Calculated properties

With GGA-PBE, we obtain for Hf3MoN4 (P-6m2, hexagonal) a density of states within about 0.2 eV of the Fermi level of 0.531 states/eV per atom.

Calculations on rock-salt TiC (Fm-3m, cubic) (sheared by +2.25% between the [110] and [001] axes) with GGA-PBEsol yield a lowest optical phonon at the zone centre (negative if imaginary) of 527.8 cm⁻¹, an electron-phonon coupling constant λ of 0.193 and an electrons' mean free path at 300 K of 22.47 nm.

With GGA-PBEsol, we obtain for Zr3NbC4 (Pm-3m) a formation energy of -0.86 eV/atom.

Calculations on zinc-blende ZnS (F-43m) (-1.5% biaxial strain in the (001) plane) with Stillinger-Weber (force field) yield an energy relative to the unstrained cell of 2.754 meV/atom and a mean in-plane stress, positive in tension of -1.602 GPa.

With GGA-PBEsol, we obtain for WTiN (R3m, rhombohedral) a density of 11.43 g/cm³, a mean distance to the nearest neighbour of 2.077 Å, a lattice constant a of 2.932 Å, a lattice constant c of 14.39 Å and a mean distance from the Ti site to its 3 nearest neighbours of 2.060 Å.

Calculations on BeZnS2 (P-4m2, tetragonal) (-3.6% [100] uniaxial strain, lateral dimensions fixed) with GGA-PBEsol yield a calculated smallest direct gap of 2.823 eV.

With LDA, we obtain for CsBiSe2 (R-3m, rhombohedral) a volume of 31.9 Å³/atom.

Calculations on Li (Im-3m) (at 2 GPa) with GGA-PBEsol yield a density of states within about 0.2 eV of the Fermi level of 0.469 states/eV per atom, a mean Fermi velocity of 8.224 10⁵ m/s, a shear modulus (Hill average) of 4.22 GPa, a Young's modulus (Hill average) of 11.83 GPa, an elastic constant C11 of 20.66 GPa and an elastic constant C12 of 19.66 GPa. When Li (bcc, Im-3m) at ambient pressure is measured, the Young's modulus is 11.7 GPa, the C11 is 13.5 GPa (298 K) and the C12 is 11.3 GPa (single crystal, 195 K, adiabatic). When Li (β (bcc, A2), Im-3m) at ambient pressure is measured, the shear modulus is 4.2 GPa.

With GGA-PBE, we obtain for bcc Mo a volume of 15.9 Å³/atom. Experimentally, it has a volume of 15.58 Å³/atom (diffraction).

With LDA, we obtain for Mg6BiAs3 (Cm, monoclinic) (remark: doubtful) a hole mass (harmonic mean over directions) of 0.282 m_e.

With r²SCAN, we obtain for B1 ZrC (+3% (001) biaxial strain) a lowest optical phonon at the zone centre (negative if imaginary) of 313.5 cm⁻¹, a resistivity from phonons at 300 K (in the basal plane) of 25.15 μΩ cm, a resistivity from phonons at 300 K (along c) of 21.66 μΩ cm, an electron-phonon coupling constant λ of 0.238 and an electrons' mean free path at 300 K of 16.02 nm. In experiments on unstrained ZrC (Fm-3m), the resistivity is 70 μΩ cm (298 K). In experiments on unstrained ZrC (cubic (A1), Fm-3m), the resistivity is 42 μΩ cm.

With r²SCAN, we obtain for NiCuGa (P3m1, trigonal) a density of states within about 0.2 eV of the Fermi level of 0.530 states/eV per atom, a mean Fermi velocity of 5.034 10⁵ m/s, a shear modulus (Hill average) of 45.15 GPa, a Young's modulus (Hill average) of 122.9 GPa, an elastic constant C11 of 196.8 GPa and an elastic constant C12 of 119.3 GPa.